Calculated properties

hcp Mg [P63/mmc] by PBEsol => volume 22.5 Å³ per atom [observed: volume 23.24 Å³/atom (diffraction)]
GeBiSbTe4 [R3m] by optB88-vdW => volume 34.0 Å³ per atom
L12 MnPt3 by MACE-MPA-0 (machine-learned potential) => volume 15.2 Å³ per atom [observed: volume 14.80 Å³/atom (diffraction)]
cubic BAs [F-43m] by SevenNet-l3i5 (machine-learned potential) => volume 14.0 Å³ per atom [observed: volume 13.63 Å³/atom (diffraction)]
hexagonal CaSr3 [P63/mmc] by LDA => volume 44.1 Å³ per atom
tetragonal Cd2SeS [P-4m2] by LDA => volume 25.3 Å³ per atom
cinnabar-type HgSe [P3121] by r²SCAN => volume 27.8 Å³ per atom [observed: HgSe (F-43m): volume 27.98 Å³/atom (diffraction)]
tetragonal GeScBiTe4 [I-4m2] by PET-OMAD-S (machine-learned potential) => volume 30.6 Å³ per atom
orthorhombic Zn2Hg3Te5 [Imm2] by Stillinger-Weber (force field) => volume 31.4 Å³ per atom
rhombohedral V3Nb3As2 [R32] by PBEsol => volume 14.7 Å³ per atom
triclinic Pb2BaAs2O8 [P1] by SevenNet-0 (machine-learned potential) => volume 16.3 Å³ per atom
Ca2LiAl3 [C2/m] by PBEsol => volume 21.4 Å³ per atom